Calculated properties

wurtzite BeO, missing Be atom paired with a missing O atom (v_Be–v_O), charge 0, atom: Be with 4 O at 1.56 to 1.70 Å, 2.6 Å from the defect by r2SCAN ΔSCF (remark: such values missed their lab check, which had only other elements; functionals differ on Be's initial-state shifts) → initial-state contribution to the Be 1s core-level shift relative to the perfect crystal -0.71 eV, final-state term of the Be 1s CLS (referenced to the defect-free bulk) 0.00 eV
amorphous HfO2 with 6.7 OH/nm², band of the antisymmetric Hf-O stretch of O bonded to two Hf (mixed with the antisymmetric Hf-O stretch of OH bonded to two Hf; one mode per cell) at the reacting site after the step O-H* + O-HfCl3* → (O)2HfCl2* + HCl (earlier: HfCl4 binds at O-H and loses Cl as HCl), lateral cell size 1.2 nm² by PBEsol (remark: one small patch, and a learned potential made the glass; the product may have lower forms) → average interatomic distance in the bonds that stretch 1.952 Å
hydroxylated α-Al2O3(0001), with 15.3 bridging OH per nm², reaction O-H* + SiMeCl3 → O-SiMeCl2* + HCl (first ligand exchange), 1.37 nm² cell by transition-state theory on r2SCAN+rVV10 (remark: this method missed its lab check on barriers) → base-10 logarithm of the forward reaction rate constant (s⁻¹) from the adsorbed complex at 300 °C 3.0, base-10 logarithm of the forward reaction rate constant (s⁻¹) from the adsorbed complex at 400 °C 4.4
HCOOH* dissociation to HCOO* + H* on Cl/Rh(211) with 5.6 Cl atoms/nm², simulation cell of 1.07 nm² in the surface plane by harmonic transition-state theory on r2SCAN+rVV10//rev-vdW-DF2 (remark: the same calculation in rev-vdW-DF2 missed its lab check on clean surfaces' barriers; the slab's lower magnetic state isn't used) → log10 of the forward rate constant in s⁻¹ at 200 °C 9.2, log10 of the forward rate constant in s⁻¹ at 300 °C 9.8, log10 of the forward rate constant in s⁻¹ at 400 °C 10.3, log10 of the site-normalized backward rate constant in s⁻¹ at unit coverages, 300 °C 6.6
Al3InP4 in P-43m, W interstitial (W_i), ordered alloy by HSE06 (remark: a lower state may be missing; a charge may not be stable; this method missed its lab check) → highest stable defect charge state 3 e
C14 Os2Y in P63/mmc by r2SCAN (remark: the lattice has imaginary phonons at 295 K in one or more functionals) → unit cell dimension a 5.2763 Å, lattice constant c 8.8975 Å; vs lab value: a = 5.307, c = 8.79 Å (hexagonal Laves C14, MgZn2-type, 300 K, powder XRD)
the reaction MoOF4* → MoF4* + O* on Mo(110) precovered with 14.3 Zn per nm², 1.12 nm² cell by r2SCAN+rVV10//rev-vdW-DF2 (remark: the same calculation in rev-vdW-DF2 missed its lab check on clean surfaces' barriers; DFT didn't follow the whole path; it binds differently on the clean surface) → change in transition-state energy from the clean surface, with both energies relative to the gas 3.85 eV
GeH4 on a single free h-BN sheet, adsorbed without dissociation, 0.74/nm² by r2SCAN+rVV10 → net Bader charge of the adsorbate 0.00 e, E_vac(after adsorption) − E_vac(before adsorption) 0.02 eV
α-cristobalite SiO2(101) bearing 4.9 single silanols per nm² plus 2.5 added HCl per nm², one impact of a neutral 25 eV Ar atom, incident along the normal, on a line that passes 1.64 Å from O 0.3 Å below the top and 1.97 Å from H at the top, slab at 0 K, depths below the host's highest atom, negative above it by r2SCAN molecular dynamics (remark: the total energy wasn't well conserved; one trajectory, not a mean) → kinetic energy (KE) of the bombarding particle after 37 fs 20.65 eV, kinetic energy (KE) of the bombarding particle after 43.5 fs 17.99 eV, kinetic energy (KE) of the bombarding particle after 54.8 fs 3.74 eV, kinetic energy (KE) of the bombarding particle after 90.8 fs 2.44 eV, kinetic energy (KE) of the bombarding particle after 165.8 fs 0.59 eV, kinetic energy (KE) of the bombarding particle after 285.8 fs 0.57 eV
alpha-GaN, Be replacing Ga paired with Ca replacing Ga (Be_Ga–Ca_Ga), total magnetic moment 1 μB for q = +1 and 0 μB for q = 0 by HISS + one-dimensional multiphonon theory with HSE06 coupling (remark: the carrier changes its orbital on the way; from an extrapolated curve; such values missed their lab check badly, and real capture can be far faster) → σ_p(T = 300 K) for direct multiphonon capture of a hole at a defect of charge 0 2.2e-15 cm²
a-In-Zn-O (cation ratio In:Zn = 2:1), O atom (bonded to 4 In; 3.07 Å from the defect) at interstitial H (charge -1; as a hydroxyl; nearest metals Zn at 2.4 Å, Zn at 2.5 Å, In at 2.7 Å, In at 2.8 Å and In at 3.0 Å) by r2SCAN (remark: such values missed their lab check; a learned potential made the glass; metals trap two of the electrons, and in HSE06 such forms are almost never as stable as charge +1; includes a lasting rearrangement of the glass) → NQCC C_Q for ¹⁷O -1.71 MHz, η_Q 0.21
cubic In2O3, Mo replacing In paired with a native O interstitial (Mo_In–O_i), q = +3, 6-fold coordinated In site, host In–O bond lengths 2.13–2.23 Å by r2SCAN → q_Bader(O) for one atom 1.0 Å from the defect center -0.58 e, q_Bader(O) for one atom 1.5 Å from the defect center -0.63 e, q_Bader(O) for one atom 1.9 Å from the defect center -1.09 e, q_Bader(O) for one atom 2.0 Å from the defect center -1.16 e, q_Bader(O) for one atom 2.1 Å from the defect center -1.22 e, q_Bader(O) for one atom 2.6 Å from the defect center -1.18 e
amorphous In-Ga-Zn-O (In:Ga:Zn = 2:3:1), O atom (bonded to 2 Ga and 1 Zn; 3.51 Å from the defect) at an O vacancy (charge +2; the missing O was bonded to 2 Ga and 1 Zn; nearest metals Ga at 2.0 Å, Zn at 2.1 Å, Zn at 2.7 Å, Ga at 3.2 Å and Ga at 3.2 Å) by HSE06 on r2SCAN geometries (remark: such values missed their lab check; a learned potential made the glass; includes a lasting rearrangement of the glass) → NQCC C_Q for ¹⁷O 5.25 MHz
coherent epitaxial film of Al0.25Ga0.75N on the (0001) surface of GaN, N atom (bonded to 1 Al at 1.89 Å and 3 Ga at 1.95 to 1.96 Å; 3.2 Å from the defect's centre; 1.0 Å into the Al0.25Ga0.75N from the interface at the Ga face (0001) of GaN) at an N vacancy (charge 0; spin moment 1 μB; 1.6 Å into the GaN from the interface at the Ga face (0001) of GaN) in a stack by PBEsol ΔSCF on HSE06 geometries (remark: atoms' shifts narrowly missed their lab check; one small model of the interface; the alloy is an ordered stand-in; the mean of any spin-split line) → N 1s core-level shift (CLS) referenced to the same atom in the defect-free cell -0.19 eV
amorphous In-Zn oxide (In:Zn = 1:5), Zn atom (with a share of the trapped electrons; neighbours O at 2.00, 2.04 and 2.07 Å; nearest metal Zn at 2.82 Å; 1.68 Å from the defect) at an O vacancy (charge 0; the missing O was bonded to 4 Zn; nearest metals Zn at 1.7 Å, Zn at 1.8 Å, Zn at 1.9 Å, Zn at 2.1 Å and Zn at 3.2 Å) by r2SCAN (remark: not checked against measurements; a learned potential made the glass; it may ionize in a larger cell; with the core hole its sign may differ) → initial-state Zn 1s core-level shift (CLS) from the mean Zn binding energy in the defect-free film 0.83 eV, initial-state Zn 1s core-level binding energy shift relative to the same atom in the defect-free structure 0.89 eV
GeO2 (amorphous), reaction Ge-O + NH3 → Ge-NH2 + H-O of one molecule with one Ge-O bond, typical single bond of 1.76 Å, target Ge with first-shell O at 1.76, 1.76, 1.76 and 1.77 Å, departing O bonded to 2 Ge, making 126° with the bond by rev-vdW-DF2 on r2SCAN+rVV10 geometries (remark: barely checked against measurements; a learned potential made the glass; probably about 0.2 eV too low, to judge by coupled cluster on molecules; the highest of 2 saddles; includes a lasting rearrangement of the glass; a higher saddle may lie on the way) → barrier height ΔE‡ relative to the infinitely separated molecule and glass 0.72 eV
oxygen vacancy (V_O) in amorphous indium titanium oxide with In:Ti = 5:1, site-averaged value by HSE06 (remark: a learned potential made the glass; probably too shallow; leaves out levels buried in the valence band, so may be too shallow; some of its traps are shallow in r2SCAN, and may ionise in a larger cell) → occupied Kohn–Sham defect level relative to the CBM, q = 0 -1.13 eV
Al0.75Sc0.25N, layered hexagonal, buckling suppressed by constraint, cation-site dopants Zn (4.17%) and Zr (4.17%), stress-free, Al32Sc12Zr2Zn2N48 SQS supercell, one configuration by r2SCAN+rVV10 (remark: not checked against measurements) → a-axis length 3.420 Å, c 4.301 Å
hexagonal La2O3 in P-3m1, vacancy of O next to interstitial H, charge +1, on the O site with 6 La at 2.73 Å by r2SCAN (remark: such values missed their lab check; the H fills the vacancy) → ΔE_B(O 1s) relative to the perfect crystal (initial state, mean of 6 atoms 3.1 Å from the defect centre) 0.17 eV, ΔE_B(O 1s) relative to the perfect crystal (initial state, mean of 3 atoms 3.9 Å from the defect centre) 0.12 eV, ΔE_B(O 1s) relative to the perfect crystal (initial state, mean of 6 atoms 5.1 Å from the defect centre) 0.18 eV
gas-phase reaction TaI5 + PH3 → Ta(PH2)I4 + HI by PBE0-D3(BJ)//ωB97X-D3(BJ) (remark: the same calculation in ωB97M-V missed its lab check on transition metals' reaction enthalpies) → enthalpy change from reactants to products at 298 K 61.0 kJ/mol
6-atom Zn cluster adsorbed on Si(111) whose top Si atoms each carry one CH3, unreacted with the surface by r2SCAN+rVV10 (remark: this method missed its lab check; may include a change of the surface itself; a larger cell may hold a lower, longer shape) → relative energy of the upright or heaped isomer with respect to the flat-lying isomer -0.18 eV
HfSiO4 in I41/amd, Al replacing Si paired with a Si-on-Hf antisite (Al_Si–Si_Hf), charge state -1 by r2SCAN → q_Bader(O) for one atom 0.2 Å from the defect center -1.56 e, q_Bader(Si) for one atom 1.7 Å from the defect center 3.19 e, mean Bader charge on 3 O atoms at 2.6 Å from the defect centre -1.59 e, q_Bader(Hf) for one atom 2.6 Å from the defect center 2.71 e, mean Bader charge on 3 O atoms at 2.7 Å from the defect centre -1.45 e, mean Bader charge on 2 O atoms at 3.0 Å from the defect centre -1.42 e
wurtzite AlN in P63mc, Ga replacing Al paired with Ti replacing Al (Ga_Al–Ti_Al), charge 0, spin 1/2, about C1 symmetry, nucleus: Ti with 4 N at 1.96 to 2.05 Å, part of the defect and with the most spin by HSE06 (remark: transition-metal guests' couplings missed their lab check; much of the isotropic part may be the PAW potential's error; the orbital term is left out, and may be large) → ⁴⁷Ti hyperfine matrix eigenvalue with the smallest absolute value 10.9 MHz, intermediate-magnitude principal value of the ⁴⁷Ti hyperfine tensor 33.0 MHz, largest-magnitude principal value of the ⁴⁷Ti hyperfine tensor 66.3 MHz, core spin-polarisation contribution to the ⁴⁷Ti Fermi contact term 55.9 MHz
GaF3(01-12) at its fivefold site, ligand transfer F* + HCOOH → HCOO* + HF, which hands HCOO to a top Ga atom (originally bonded to 5 F), 2.01 nm² cell by rev-vdW-DF2//r2SCAN+rVV10 (remark: not checked against measurements) → reactant adsorption energy before reaction (negative means binding) -1.64 eV, energy of the separated products relative to the separated reactants -0.96 eV, reaction energy before product desorption, relative to the separated reactants -2.17 eV, energy of the desorbed gaseous product relative to its adsorbed state 1.22 eV
adsorbed palladium cluster of 3 atoms on clean RuO2(110), lowest-energy structure found, unreacted with the surface by PBEsol (remark: the same calculation in r2SCAN+rVV10 missed its lab check; the slab's magnetism may be an artefact) → island binding energy per atom with respect to well-separated adatoms (> 0 if bound) 0.59 eV, E_(N−1) + E_1 − E_N (adsorbed clusters and isolated adatom) 1.05 eV, energy per atom relative to the bulk metal 1.36 eV, E_bind per atom, free-atom reference (positive = stable) 3.09 eV
the gas-phase abstraction B(CH3)3 + F → B(CH2)(CH3)2 + HF by r2SCAN-D4//ωB97X-D3(BJ) → enthalpy change from reactants to products at 298 K -169.2 kJ/mol
a-In-Ga-O (cation ratio In:Ga = 1:1), O atom (bonded to 1 In and 2 Ga; 2.89 Å from the defect) at interstitial H (charge -1; as a hydroxyl; nearest metals In at 2.4 Å, Ga at 2.4 Å, Ga at 2.5 Å, Ga at 2.8 Å and Ga at 3.1 Å) by r2SCAN (remark: not checked against measurements; a learned potential made the glass; it may ionize in a larger cell; metals trap two of the electrons, and in HSE06 such forms are almost never as stable as charge +1; without the cell's charged background, about 0.2 eV higher per unit of positive charge; with the core hole its sign may differ) → initial-state O 1s core-level shift (CLS) from the mean O binding energy in the defect-free film -0.01 eV, initial-state O 1s core-level binding energy shift relative to the same atom in the defect-free structure -0.02 eV
ZrHfO4 in P-1, K interstitial (K_i), ordered alloy by r2SCAN (remark: a lower state may be missing) → number of unpaired spins in charge state +1 0.0, number of unpaired spins in charge state 0 1, on-site magnetic moment of K in the 0 charge state, integrated over the PAW sphere 0.13 μB
aqueous-phase reaction between HCl and HfF3(NH2) forming NH3 and HfF3Cl, un-ionized molecules at 1 M in pure water, without explicit solvation by DLPNO-CCSD(T)/CBS//B3LYP-D4 plus ωB97M-V/SMD solvation (remark: checked against only a few measurements) → reaction free energy at 25 °C -86.8 kJ/mol
W diffusion along the Σ7 (0001) twist grain boundary in hcp Ru by r2SCAN (remark: this method missed its lab check) → energy of W in the substitutional position above its ground-state configuration there 0.00 eV, energy of the W_Ru–V_Ru pair relative to the most stable W state there 1.80 eV
silicon vacancy close to the Si(001)/Al2O3 interface, interface 1, Al2O3 against the upper (001) face of Si, 4.6 Å into the Si, site bonded to 4 Si, Fermi level set to the Si valence-band maximum, relative to Si by HISS (remark: one site in one model; a nearby site is lower; a lower state of another sort isn't counted; not converged with the cell's size; not checked against measurements) → formation energy (q = +1) 3.69 eV
Pt2Si in I4/mmm, free-standing 0.77 nm diameter [001] nanowire, 18 atoms per repeat, as Pt12Si6, 300 K, current along the wire by RPBE on rescaled r2SCAN geometries (remark: not checked against measurements; run without spin, though it may be magnetic) → G_ball 3.51 G₀, ballistic conductance normalised to cross-sectional area 0.568 ×10¹⁵ S/m², ballistic conductance per unit area relative to bulk 0.586, fraction of bulk conductivity at the same constant scattering time 0.125